Computed values

TiCo₆Ge₆ (space group No. 191) was studied in r2SCAN, where its volume equals 12.6 Å3/atom.
Al₂Zr₅N₃ (space group No. 166) was studied in r2SCAN, where its volume equals 15.5 Å3/atom.
Within r2SCAN+rVV10, Cs₄SrSn₃Se₉ (space group No. 146) is found to have a volume of 34.9 Å3/atom. As measured, it has a volume of 34.71 Å³/atom (293 K, diffraction).
Within r2SCAN+rVV10, Rb₂TeSe₄ (space group No. 12) is found to have a volume of 31.9 Å3/atom.
Ba₃P₆O₆N₈ (space group No. 147) was studied in r2SCAN0, where its volume equals 12.9 Å3/atom. Experimentally, Ba3P6O6N8 (P-3) has a volume of 13.03 Å³/atom (297 K, diffraction).
ordered In₀.₂₅Ga₁.₇₅O₃ (space group No. 2) was studied in r2SCANh, where its volume equals 10.8 Å3/atom.
scheelite-type BaWO₄ (space group No. 88) was studied in r2SCAN, where its volume equals 16.8 Å3/atom.
MgNiGe₂O₆ (space group No. 146) was studied in r2SCAN+U, where its volume equals 9.7 Å3/atom.
Within HSE06, La₄Ti₃O₁₂ (space group No. 148) is found to have a volume of 12.2 Å3/atom. Experiment gives it a volume of 12.33 Å³/atom (diffraction).
PtSbS (space group P213) was studied in r2SCAN, where its volume equals 20.3 Å3/atom.
Er₅Ge₃N (space group No. 193) was studied in r2SCAN+rVV10, where its volume equals 20.6 Å3/atom.
Ni₂TiO₄ (space group No. 227) was studied in r2SCAN, where its volume equals 10.3 Å3/atom.
Within r2SCAN, ZrNi₃Ga₂ (space group No. 194) is found to have a volume of 13.6 Å3/atom.
Within HSE06, Hf₃SnO₈ (space group No. 3) is found to have a volume of 12.2 Å3/atom.
Within r2SCAN, La8Ge5Te (space group I-4) is found to have a volume of 29.9 Å3/atom.
Within r2SCAN, Ca₂Cu₂Si (space group No. 71) is found to have a volume of 19.6 Å3/atom.